compound & symmetry & functional & remark & volume per atom [A^3/atom] & measured \\
\hline
orthorhombic Li1 N1 O1 Sn1 & #29 & GGA-PBEsol & - & 12.9 & - \\
tetragonal B1 Ga1 P2 & #115 & GGA-PBE & - & 15.9 & - \\
bct Sn & I4/mmm & GGA-PBE & - & 27.7 & volume 29.51 Å³/atom (diffraction) \\
monoclinic C1 Si1 & #8 & GGA-PBEsol & - & 11.0 & C1 Si1 (R3m): volume 10.35 Å³/atom (diffraction) \\
cubic Cd1 Cu2 Zr1 & #225 & GGA-PBE & - & 16.4 & - \\
cubic O3 S1 Yb4 & #221 & revTPSS & - & 15.6 & - \\
orthorhombic As1 Bi1 Mg3 & #25 & GGA-PBE & - & 27.9 & - \\
rhombohedral Pd4 Sb4 Se1 Te3 & #146 & r2SCAN meta-GGA & - & 23.5 & - \\
monoclinic Ge1 O8 Si3 & #5 & MACE-MPA-0 (machine-learned potential) & - & 15.7 & - \\
CuAu-ordered InGaSb2 & - & GGA-PBE & - & 33.2 & - \\
monoclinic Ge4 N8 Si1 Sn1 & #6 & DFT-LDA & - & 12.2 & - \\
monoclinic C4 Hf2 Nb1 Ta1 & #12 & PET-OMat-S (machine-learned potential) & - & 11.9 & - \\
hexagonal Mo1 N2 Zr1 & #187 & PET-MAD-S 1.6 (machine-learned potential) & - & 10.8 & - \\
SnGe2SeTe2 & P3m1 & MACE-MPA-0 (machine-learned potential) & - & 28.7 & - \\
orthorhombic Mo1 W1 & #65 & PET-MAD-S 1.6 (machine-learned potential) & - & 15.9 & - \\
tetragonal Ag1 I2 Tl1 & #140 & GGA-PBEsol & - & 31.9 & volume 33.30 Å³/atom (diffraction) \\
chalcopyrite AgInSe2 & #122 & SevenNet-0 (machine-learned potential) & - & 29.1 & volume 27.27 Å³/atom (diffraction) \\
orthorhombic Al2 As1 In2 P3 & #38 & GGA-PBEsol & - & 23.4 & - \\
cubic Ge1 Mn12 Si3 & #221 & GGA-PBEsol & doubtful & 10.9 & - \\
Nb3V2N5 & Amm2 & PET-OMAD-S (machine-learned potential) & - & 9.8 & - \\
trigonal Hg1 Se1 & #154 & MACE-MPA-0 (machine-learned potential) & - & 29.2 & Hg1 Se1 (F-43m): volume 27.98 Å³/atom (diffraction) \\
monoclinic Bi4 S3 Sb4 Se3 Te6 & #6 & PET-OMAD-S+D3(BJ) (machine-learned potential) & - & 27.4 & - \\
trigonal Ge2 P2 Te1 & #164 & PBE+D3(BJ) & - & 22.5 & - \\
orthorhombic Al3 As2 In1 Sb2 & #35 & PBE+D3 & - & 27.9 & - \\
tetragonal B1 O1 W4 & #119 & PET-OMat-S (machine-learned potential) & - & 13.7 & - \\
monoclinic Mg2 N4 Si1 Sn1 & #7 & PET-OMat-S+D3(BJ) (machine-learned potential) & - & 12.2 & - \\
Ti5CoIn2N2 & I4/mmm & GGA-PBEsol & not the ground state & 13.7 & - \\
Mg2GeSiO6 & Cc & GGA-PBEsol & - & 11.4 & - \\
ferroelectric LiTaO3 & #161 & CHGNet 0.3.0 (machine-learned potential) & - & 10.9 & volume 10.57 Å³/atom (293 K, diffraction) \\
C54 TiGe2 & #70 & MACE-MPA-0 (machine-learned potential) & - & 16.0 & volume 15.97 Å³/atom (diffraction) \\
orthorhombic Ge1 S1 Se1 Sn1 & #26 & DFT-LDA & - & 22.6 & - \\
monoclinic Al1 In1 N2 & #8 & DFT-LDA & - & 12.5 & - \\